First-principles data

| compound | space group | case | experiment | functional | remark | cell volume per atom [Å³ per atom] |
|---|---|---|---|---|---|---|
| Nb4Pt5Pd | P4/mmm | - | - | HSE06 | - | 15.8 |
| C3CrNb3 | R3m | +1.5% biaxial strain in the (0001) plane | - | r²SCAN | - | 11.8 |
| SrClI | C2/m | - | - | r2SCAN+D3(BJ) | - | 36.2 |
| gahnite (zinc aluminate) | - | - | volume = 9.46 Å³/atom (diffraction) | HSE06 | - | 9.5 |
| Al4CN2O | I-42m | - | - | SevenNet-l3i5 (machine-learned potential) | - | 11.1 |
| Cu2HgS3SeSn | Cm | - | - | vdW-DF2 | - | 25.2 |
| Cr4PtPd2Ni3 | P4mm | - | - | PBEsol | not the ground state | 12.1 |
| Co8Ag | I4/mmm | - | - | PBEsol | - | 11.3 |
| Si3TiZr | Cmmm | - | - | PBEsol | - | 16.7 |
| BaCsP | F-43m | - | - | r²SCAN | - | 42.0 |
| BiSc5Te4 | Immm | - | - | r2SCAN+D3(BJ) | - | 25.3 |
| Co3Cu3Al2 | Amm2 | -0.75% biaxial strain in the (001) plane | - | EAM (force field) | - | 12.6 |
| AlLa2MnO6 | R-3 | - | - | MACE-MPA-0 (machine-learned potential) | - | 11.9 |
| NbPt2 | Fd-3m | - | NbPt2 (Immm): volume = 15.60 Å³/atom (diffraction) | LDA | - | 16.1 |
| AuInMg2S4 | I-42m | +2% biaxial strain in the (001) plane | - | HSE06 | - | 23.6 |
| C4H6N2S2Ge | Pmmn | - | - | rVV10 | - | 13.0 |
| Hg3Pb4S3Se4 | R3m | - | - | PBEsol | - | 24.7 |
| ordered Ti0.6Zr0.4S0.2Se1.8 | P3m1 | - | - | rev-vdW-DF2 | - | 22.5 |
| ordered AlTa0.5Nb0.5O4 | Pnc2 | at 12 GPa | - | r²SCAN | - | 9.6 |
| Se4Sn2Te2Ti | C2/m | -3% biaxial strain in the (001) plane | - | rev-vdW-DF2 | doubtful: it relaxed to a cell whose proportions differ from the given one's by over 8% | 26.4 |
| LiBa2CuO4 | P4/mmm | - | - | N12 | - | 14.9 |
| Mg5Co6Al | Immm | - | - | HSE06 | doubtful: the cell isn't fully relaxed | 15.6 |
| FeRu3Si5W | P4mm | - | - | PBEsol | - | 12.2 |
| AlCa6O2Sn | Fm-3m | - | - | PBEsol | - | 21.8 |